Computed values

| Formula | Space group | Case | Method | Remark | Result | expt. |
|---|---|---|---|---|---|---|
| tetragonal TiO2 | P42/mnm | fixed SnO2 cell | rigid-ion Morse (force field) | without LO-TO splitting | highest optical phonon frequency at Γ 734 1/cm | unstrained TiO2 (rutile, P42/mnm): highest zone-centre phonon = 826 cm⁻¹ (Raman-active B2g mode) |
| hexagonal AlRh | P-6m2 | - | DFT-PBEsol | - | E_form -0.78 eV atom⁻¹ | AlRh (Pm-3m): formation enthalpy = -212.7 kJ/mol, or -1.102 eV/atom (powder, direct synthesis calorimetry) |
| cubic TaAlBa2O6 | Fm-3m | - | DFT-PBEsol | - | lowest zone-center optical phonon frequency (negative if imaginary) 136.4 1/cm | - |
| tetragonal VFeMg2O6 | P4/mmm | - | DFT-PBE | - | average DOS within approximately ±0.2 eV of the Fermi level 0.275 states/eV per atom; spin polarization around the Fermi energy -57.67 %; max. atomic spin moment ms 2.208 μB | - |
| trigonal SnSi2CGe2 | P3m1 | - | DFT-PBEsol | - | c44 50.58 GPa; Poisson's ratio (Hill) 0.236; theoretical Vickers hardness (Hv, empirical model) 8.688 GPa; isotropic aggregate VP 5.919 km/s; isotropic aggregate VS 3.481 km/s; ΘD (elastic) 427.8 K | - |
| monoclinic SbP4TaO10 | Pc | under biaxial strain of -1% in the (010) plane | DFT-PBE | - | first-shell O bond distance (max.) 2.069 Å; out-of-plane strain ε⊥ for the (010) orientation 1.137 % | - |
| MgCdHf2O6 | Pmn21 | - | PET-OMAD-S (machine-learned potential) | - | lowest zone-center optical phonon frequency (negative if imaginary) -88.20 1/cm | - |
| hexagonal SnO2 | P6222 | - | DFT-PBE | - | cell volume per atom 23.3 Å³ per atom | SnO2 (P42/mnm): volume = 11.91 Å³/atom (diffraction) |